Computed values

LaYSc<sub>2</sub>O<sub>6</sub> in Pm (at 1.5 GPa) was studied in revPBE, where its calculated bandgap energy equals 3.42 eV. Experiment gives La2O3 (P-3m1) a band gap of 6.0 eV (approximate). hexagonal lanthanum(III) oxide in P-3m1 was studied in GW (G₀W₀@PBE), where its calculated bandgap energy equals 5.67 eV. A two-dimensional crystal of NdLaTe<sub>6</sub> was studied in HSE06, where its calculated bandgap energy equals 0.00 eV. Experimentally, NiAl (Pm-3m) has a band gap of 0 eV (CsCl structure, metallic, no gap). CsCl-type nickel monoaluminide was studied in WC, where its calculated bandgap energy equals 0.00 eV. Within PBEsol, Sn2CSi in P-4m2 is found to have a calculated bandgap energy of 0.00 eV. Within GW (G₀W₀@PBE), Al<sub>5</sub>InN<sub>6</sub> in P31m is found to have a calculated bandgap energy of 4.21 eV. Ni3Pd3Sn2 in Pm was studied in r2SCAN, where its calculated bandgap energy equals 0.00 eV. Within PBE, ZrTi<sub>3</sub>Ge<sub>4</sub>Si<sub>4</sub> in C2 (-1% uniaxial strain along [001]) is found to have a calculated bandgap energy of 0.00 eV. Within PBE, C15 LuFe<sub>2</sub> in Fd-3m (no spin) is found to have a calculated bandgap energy of 0.00 eV. A sheet of CrGaS2Br2 was studied in HSE06, where its calculated bandgap energy equals 1.75 eV. Within HSEsol, a two-dimensional crystal of WSe<sub>2</sub> (tungsten diselenide) is found to have a calculated bandgap energy of 1.98 eV. Ge<sub>5</sub>Si in P3m1 was studied in rSCAN, where its calculated bandgap energy equals 0.64 eV. In experiments on ZrS2 (C6, P-3m1), the band gap is 1.68 eV (indirect). ZrS2 in Fm-3m was studied in TPSS, where its calculated bandgap energy equals 0.00 eV. Sc<sub>3</sub>InGa<sub>2</sub>N<sub>6</sub> in P3m1 (-3.6% biaxial strain in the (0001) plane) was studied in r2SCANh, where its calculated bandgap energy equals 1.81 eV. In experiments on Ti0.5Zr0.5O2 (alloy, Pbcn) at ambient pressure, the band gap is 3.65 eV (diffuse reflectance at room temperature). Within LAK, ordered Ti<sub>0.5</sub>Zr<sub>0.5</sub>O<sub>2</sub> in R-3m (at 9 GPa) is found to have a calculated bandgap energy of 2.19 eV. Within PBE, In<sub>2</sub>CuSn in C2/m (at 2 GPa) is found to have a calculated bandgap energy of 0.00 eV. ZnAl<sub>2</sub>SnO<sub>6</sub> in P-3m1 (-1% biaxial strain in the (0001) plane) was studied in B3LYP, where its calculated bandgap energy equals 0.65 eV. ordered Hf<sub>0.4</sub>Zr<sub>0.6</sub>N in I4/mmm was studied in SCAN, where its calculated bandgap energy equals 0.00 eV. In experiments on BaSnO3 (Pm-3m), the band gap is 3.1 eV (perovskite). Within HSE06@PBE, cubic BaSnO3 in Pm-3m (started as P4mm) is found to have a calculated bandgap energy of 2.51 eV. Al4P2AsSb in Cm (on the lattice of Ga4P2AsSb) was studied in PBEsol, where its calculated bandgap energy equals 0.62 eV. MgScAlO<sub>4</sub> in R3m (-0.8% uniaxial strain along [11-20]) was studied in PBEsol, where its calculated bandgap energy equals 4.27 eV. MoSeTe in P6<sub>3</sub>mc was studied in PBEsol, where its calculated bandgap energy equals 0.53 eV. Hf<sub>4</sub>C<sub>3</sub>Si in P6<sub>3</sub>/mmc (on the lattice of Ta4C3Si) was studied in r2SCAN, where its calculated bandgap energy equals 0.00 eV. Experimentally, TaSnS2 (P63/mmc) has a band gap of 0 eV (a metal, no gap). TaSnS2 in P63/mmc was studied in PW91, where its calculated bandgap energy equals 0.00 eV.